{"formula": "hcp Ag", "sg": "P63/mmc", "case": "-2% biaxial strain in the (0001) plane", "xc": "revPBE+D3(BJ)", "volume [Å³ per atom]": 16.3, "experiment": "unstrained Ag (P63/mmc): volume 17.81 Å³/atom (diffraction)"}
{"formula": "Cs3BrI2", "sg": "C2/m", "case": "at 1.5 GPa", "xc": "GGA-PBEsol", "volume [Å³ per atom]": 39.8}
{"formula": "AuInSn", "sg": "Cm", "case": "+3% biaxial strain in the (001) plane, other dimensions held", "xc": "LDA", "density of states within about 0.2 eV of the Fermi level [states/eV per atom]": 0.346, "energy relative to the unstrained cell [meV/atom]": 20.09, "mean in-plane stress, positive in tension [GPa]": 4.599}
{"formula": "SnCdO2", "sg": "P4mm", "xc": "LDA", "computed smallest direct gap [eV]": 0.917}
{"formula": "AgAlAs2P2", "sg": "C2", "case": "at 1.5 GPa", "xc": "MACE-MPA-0 (machine-learned potential)", "volume [Å³ per atom]": 20.8}
{"formula": "ScMo2Cr", "sg": "P2/m", "case": "-1% biaxial strain in the (100) plane", "xc": "GGA-PBEsol", "longest distance from Cr to its first shell of neighbours [Å]": 2.781, "strain normal to the (100) plane [%]": 1.209}
{"formula": "Cd3S2Se", "sg": "P-3m1", "case": "+1.5% biaxial strain in the (10-10) plane, other dimensions held", "xc": "r²SCAN", "remark": "doubtful: it includes the strain energy of another functional's geometry", "energy relative to the unstrained cell [meV/atom]": -2.601}
{"formula": "Hg5MnSe2Te4", "sg": "Cm", "xc": "GGA-PBE", "density of states within about 0.4 eV of the Fermi level [states/eV per atom]": 0.061, "spin polarisation near the Fermi level [%]": 23.10, "largest spin moment on one atom [μB]": 4.176}